Calculated properties

rhombohedral In₅P₄As in R3m, rhombohedral, (11-20) surface, 6.4-Å-thick slab
functional: r2SCAN
calculated band gap: 0.89 eV

BePbP2 in R3m
functional: r2SCAN
calculated band gap: 0.00 eV

trigonal Mg₃ZnO₄ in P3m1, trigonal, (11-20) surface, 4.8-Å-thick slab
functional: PBE0@PBE
calculated band gap: 4.82 eV

orthorhombic YNb₅VSn₆ in Cmm2, orthorhombic
functional: SCAN
calculated band gap: 0.00 eV

GaAlSb2 in R3m, (11-20) surface, 13.2 Å film
functional: PBEsol
calculated band gap: 0.62 eV

tetragonal CaTa₂O₆ in P4₂/mnm, tetragonal, (100) surface, 9.8-Å-thick slab
functional: LDA
calculated band gap: 2.88 eV
measured: bulk CaTa2O6 (phase not stated): band gap = 4.0 eV

cotunnite (PbCl₂) in Pnma, orthorhombic
functional: HSE06@PBE
calculated band gap: 4.76 eV
measured: band gap = 4.86 eV (probably a direct gap, at an unstated temperature, from optical spectra, on microcrystals embedded in NaCl)

zircon-type HfSiO₄
functional: PBEsol
calculated band gap: 5.38 eV
measured: HfSiO4 (amorphous): band gap = 6.0 eV

HgCd2S2Se in P3m1, (11-20) surface, 8.4 Å film
functional: HSEsol
calculated band gap: 2.06 eV

RuPt2NiAl4 in Pmmm
functional: PBEsol
calculated band gap: 0.00 eV

hexagonal Ti₃Co₃SiGe₂ in P-6, hexagonal
functional: r2SCAN
calculated band gap: 0.00 eV

trigonal Al₃P₂As in P3m1, trigonal, (11-20) surface, 7.8-Å-thick slab
functional: HSE06
calculated band gap: 1.95 eV

alpha-MoTe₂, two-dimensional crystal, layer count 3
functional: HSE06@PBE
calculated band gap: 1.24 eV
measured: MoTe2 (P63/mmc): optical gap = 1.1 eV (monolayer, direct)

rhombohedral BiSbTe₃ in R3m, rhombohedral, two-dimensional crystal, layer count 1
functional: LDA
calculated band gap: 0.71 eV

orthorhombic InGaN₂ in Pmc2₁, orthorhombic, (010) surface, 5.9-Å-thick slab
functional: PBE
calculated band gap: 0.86 eV
measured: In0.5Ga0.5N (alloy, wurtzite, P63mc): band gap = 1.75 eV (film, 295 K, optical absorption)

rhombohedral InGaO₃ in R-3, rhombohedral, (0001) surface, 9.4-Å-thick slab
functional: PBE
calculated band gap: 1.99 eV
measured: bulk InGaO3 (β-Ga2O3 type, C2/m): band gap = 3.3 eV (approximate)

tetragonal Ga₂AlPAs₂ in I-4m2, tetragonal, (100) surface, 5.9-Å-thick slab
functional: HSE06@PBE
calculated band gap: 0.85 eV

Ag, (0001) slab, t ≈ 7 Å, outermost Ag atoms replaced with In
functional: r2SCAN
calculated band gap: 0.00 eV

AuAg, (11-20) film, about 9 Å thick ({110} on the underlying cubic axes), with Li for the outermost Ag
functional: PBEsol
calculated band gap: 0.00 eV

monoclinic LiSbSe₂ in Cm, monoclinic, (010) surface, 11.2-Å-thick slab
functional: LDA
calculated band gap: 0.20 eV

tetragonal InS in I4/mcm, tetragonal
functional: r2SCAN
calculated band gap: 0.43 eV
measured: InS (β, orthorhombic, Pnnm): band gap = 2.07 eV (indirect)

CuPt-ordered Ga2PAs in R3m
functional: LDA
calculated band gap: 1.00 eV
measured: GaP0.5As0.5 (alloy, F-43m): band gap = 2.05 eV

alpha-Ga₂O₃ in R-3c, rhombohedral, (0001) surface, 9.0-Å-thick slab
functional: AM05
calculated band gap: 2.93 eV
measured: bulk Ga2O3 (α, corundum, R-3c): band gap = 5.1 eV

chalcopyrite AgGaTe₂, (110) surface, 4.4-Å-thick slab
functional: HSE06@PBE
calculated band gap: 2.56 eV
measured: bulk AgGaTe2 (chalcopyrite, I-42d): band gap = 1.32 eV (300 K)

trigonal GaInSb₂ in P3m1, trigonal, (11-20) surface, 4.4-Å-thick slab
functional: LDA
calculated band gap: 1.21 eV
measured: bulk Ga0.5In0.5Sb (alloy, F-43m): band gap = 0.34 eV

B1 LiCl
functional: r2SCANh
calculated band gap: 7.85 eV
measured: optical gap = 8.6 eV (lowest absorption peak)

YRe2 in P63/mmc, (10-10) surface, 14.1 Å film
functional: AM05
calculated band gap: 0.00 eV
measured: bulk YRe2 (C14, P63/mmc): band gap = 0 eV (a metal, no gap)

monoclinic CaMg₂I₆ in C2/m, monoclinic
functional: HSE03
calculated band gap: 4.25 eV

CdTe
functional: HSE06
calculated band gap: 1.44 eV
measured: band gap = 1.45 eV (cubic)

hexagonal Re₃N in P-6m2, hexagonal, (11-20) surface, 4.2-Å-thick slab
functional: r2SCAN
calculated band gap: 0.00 eV

orthorhombic Mn₂RuPtP₂ in Pmn2₁, orthorhombic, (100) surface, 7.3-Å-thick slab
functional: r2SCAN
calculated band gap: 0.00 eV

monoclinic NbMoAs₄ in C2/m, monoclinic, (100) surface, 8.4-Å-thick slab
functional: r2SCAN+rVV10
calculated band gap: 0.00 eV